* (1 0 0) RhPt3 surface (I4/mmm), 5.8 Å film: HSE12s E_vac − EF 5.61 eV
* (0 1 0) Mg2PtAg3O6 surface (C2/m), 13.8 Å film: LDA E_vac − EF 5.13 eV
* (1 0 0) D022 TaNi3 surface (I4/mmm), 7.2 Å film: r2SCAN E_vac − EF 4.65 eV
* LaZn2In, film, in (001) orientation,, about 8 Å thick (on the ordered crystal's own axes), with Al for the outermost In: r2SCAN E_vac − EF 3.19 eV
* (0 0 1) Sc6Ru5Ag surface (Immm), 13.5 Å film: vdW-DF2 E_vac − EF 4.35 eV
* (10-10) Sc6ZnTe2 surface (P-62m), 13.3 Å film: BEEF-vdW E_vac − EF 3.63 eV
* Rh4CoNi4 (I4/mmm), (110) surface, 10.8 Å film: TM E_vac − EF 5.04 eV
* TiNb2Ru3 (P4/mmm), (101) surface, 11.6 Å film: rev-vdW-DF2 E_vac − EF 4.36 eV
* (1 1 0) PtGeS surface (Pca21), 8.3 Å film: PBEsol E_vac − EF 5.29 eV
* YRhZn (P-62m), (10-10) surface, 6.1 Å film: MS-PBEl E_vac − EF 3.16 eV
* (10-10) CaVGe3 surface (P63/mmc), 15.9 Å film: r2SCAN E_vac − EF 4.15 eV
* (0 1 0) Ti3Ru surface (Immm), 13.3 Å film: HSEsol E_vac − EF 4.66 eV
* (0 1 0) MnFeGe surface (Pmmn), 3.8 Å film: PBEsol E_vac − EF 4.59 eV
* (0 1 0) Ti3Ir2CuGaAl2 surface (Amm2), 12.4 Å film: HSE06 E_vac − EF 4.46 eV
* (11-20) 1T-PdSe2 surface (P-3m1), 9.4 Å film: rMGGAC E_vac − EF 4.96 eV [observed: PdSe2 (puckered pentagonal layered, Pbca): work function = 4.88 eV (film, 20 layers, Kelvin probe force microscopy)]
* PoBiBr (P3m1), sheet, 3 layers: MS0 (remark: doubtful: the k-mesh, or the interpolation on it, may be too coarse) E_vac − EF 3.68 eV
* (0 1 0) CaAu3Sn3 surface (P21/m), 7.0 Å film: HSE06 E_vac − EF 4.12 eV
* IrB, film, in (100) orientation,, about 8 Å thick, with Pt for the outermost Ir: r2SCAN E_vac − EF 5.11 eV
* (1 0 0) BaGa2Ge2 surface (I4/mmm), 17.8 Å film: HSE12s E_vac − EF 3.73 eV
* (11-20) RuRh2 surface (P-3m1), 5.3 Å film: PBEsol E_vac − EF 4.76 eV
* Cr3Co, film, in (001) orientation,, about 8 Å thick ({110} on the underlying cubic axes), with Fe for the outermost Co: PBEsol (remark: doubtful) E_vac − EF 5.06 eV
* (1 0 1) CuInSn surface (P42/mmc), 10.9 Å film: HSE06 E_vac − EF 4.21 eV
* Ta3Mo2Rh, film, in (010) orientation,, about 13 Å thick ({110} on the underlying cubic axes), with Cr for the outermost Mo: PBEsol E_vac − EF 4.61 eV
* (11-20) Ru3PtAl4 surface (R-3m), 6.3 Å film: r²SCAN+SOC E_vac − EF 4.77 eV